First-principles data

compound; space group; case; experiment; theory; remark; result
ordered Hg0.25Zn0.75Se0.5Te0.5; #25; -; -; optB88-vdW; -; atomic volume 28.9 Å³ per atom
Sr2Zn4GeSi3; P-4m2; -; -; rSCAN; doubtful: it includes the strain energy of another functional's geometry; formation energy per atom -0.33 eV atom⁻¹
BaSnO3; #148; -; BaSnO3 (Pm-3m): smallest direct gap = 3.5 eV (single crystal, onset of direct absorption, approximate, ellipsometry); HSE12s; -; theoretical direct band gap 5.047 eV
ZnO2; #205; +2% [110] uniaxial strain; -; GLLB-SC; -; theoretical direct band gap 4.218 eV
KBe2BO3F2; #155; -; optical gap = 8.43 eV (UV absorption edge); WC; -; theoretical E_gap 6.37 eV
anatase TiO2; #141; -1.5% [100] uniaxial strain; -; hybrid DFT (HSE06); doubtful: two programs disagree under PBEsol; "reflectance at 589 nm 14.94 %; extinction coefficient at 193 nm 1.145"
W2Co3Al3; #99; -; -; EAM (force field); doubtful: it relaxed to a cell whose proportions differ from the given one's by over 8%; lowest ω_opt(Γ) (< 0 if imaginary) 102.9 1/cm
Au2Al; #71; lattice fixed to that of Cd2Al; -; DFT-PBEsol; doubtful; mean nearest-neighbour (NN) spacing 2.933 angstrom
MgIr2S6; #65; -; -; DFT-PBEsol; -; formation energy per atom -0.33 eV atom⁻¹
Zn2SiTe4; #121; -; -; DFT-PBEsol; without LO-TO splitting; highest optical phonon frequency at Γ 352 1/cm
HfCoNiSi2; #66; (001) biaxial strain, ε = -1.2%; -; MACE-MPA-0 (machine-learned potential); -; "energy relative to the unstrained structure 4.077 meV/atom; ⟨σ∥⟩ (tension positive) -4.037 GPa"
VTi2C2; P63/mmc; -; -; MACE-MPA-0 (machine-learned potential); without LO-TO splitting; highest optical phonon frequency at Γ 590 1/cm
MnO; P63mc; -; MnO (Fm-3m): band gap = 4.1 eV (powder, O K-edge x-ray emission and absorption); DFT (r2SCAN); -; theoretical E_gap 0.00 eV
CaCuO2; #65; +1% [001] uniaxial strain; unstrained CaCuO2 (P4/mmm): band gap = 1.5 eV; vdW-DF-cx; -; theoretical E_gap 0.00 eV
ordered In0.5Al0.5As0.5Sb0.5; #26; -; -; PET-OMAD-S (machine-learned potential); -; elastic-constant Debye temperature TD 247.2 K
PtCo2PdNi4; #115; -; -; EAM (force field); without LO-TO splitting; highest optical phonon frequency at Γ 282 1/cm
Ga4Al2P3As3; #6; +2.4% [100] uniaxial strain; -; GFN1-xTB (tight binding); -; atomic volume 22.9 Å³ per atom
CuSeO3; #11; -; -; SevenNet-0 (machine-learned potential); without LO-TO splitting; highest optical phonon frequency at Γ 833 1/cm
LaY2O4; #63; (001) biaxial strain, ε = +0.75%; -; HISS; -; atomic volume 14.8 Å³ per atom
YbHg2P2; #164; -; -; hybrid DFT (HSE06); -; "modulus of rigidity (Hill average) 28.91 GPa; VRH Young's modulus 74.46 GPa; stiffness matrix element C11 129.2 GPa; stiffness matrix element C12 43.37 GPa; stiffness matrix element C13 29.91 GPa; stiffness matrix element C33 80.22 GPa"
Hf4N3; #12; under biaxial strain of -3% in the (001) plane, other dimensions fixed; -; hybrid DFT (HSE06); -; "electronic density of states near the Fermi level (within about 0.2 eV) 0.283 states/eV per atom; energy relative to the unstrained structure 43.62 meV/atom; ⟨σ∥⟩ (tension positive) -18.95 GPa"
LiVIrAl; #216; -; -; DFT-PBEsol; -; lowest ω_opt(Γ) (< 0 if imaginary) 213.9 1/cm
EuCa6; #148; under biaxial strain of +2.4% in the (0001) plane, other dimensions fixed; -; DFT-PBEsol; -; "spin polarization near the Fermi level 12.67 %; highest spin moment of any atom 7.149 μB; energy relative to the unstrained structure 6.362 meV/atom; ⟨σ∥⟩ (tension positive) 0.964 GPa"
FeCo3Al2; #123; uniaxial strain ∥ [001]: +1%, transverse dimensions constant; -; PBEsol+DMFT; -; "highest long-lived on-site d-electron moment in the paramagnetic (PM) phase 2.531 μB; maximum instantaneous local moment of a d shell 2.755 μB"
WCo3Al2; #123; -; -; RPA@r2SCAN; -; formation energy per atom -0.28 eV atom⁻¹
Sr6In2O; #225; +0.5% [111] uniaxial strain; -; DFT (r2SCAN); -; theoretical E_gap 0.00 eV
TiScBr6; R-3; on the lattice of TiGaBr6; -; r2SCAN+D3(BJ); -; net magnetization 0.12 μB/atom
NbWZr2S8; #156; P = 0.5 GPa; -; r2SCAN+D3(BJ); -; atomic volume 20.3 Å³ per atom
YbPd2Pt; #123; (001) biaxial strain, ε = -0.8%; -; DFT-PBEsol; -; "electronic density of states near the Fermi level (within about 0.2 eV) 0.961 states/eV per atom; avg. Fermi velocity vF 3.471 10⁵ m/s; energy relative to the unstrained structure 1.171 meV/atom; ⟨σ∥⟩ (tension positive) -1.415 GPa"
Ti4InN2S; P-6m2; -; -; WC; -; electronic density of states near the Fermi level (within about 0.2 eV) 0.538 states/eV per atom
Sr2ErPt4Ga3; #115; -; -; DFT-PBEsol; -; "ρ_calc 10.75 g/cm³; mean nearest-neighbour (NN) spacing 2.722 angstrom; lattice constant a 4.291 angstrom; cell parameter along the c axis 11.18 angstrom; average Er-site bond length (8 nearest neighbors) 2.890 angstrom"
Fe2CoB2; Immm; -; -; DFT (LDA); doubtful: it includes the strain energy of another functional's geometry; formation energy per atom -0.35 eV atom⁻¹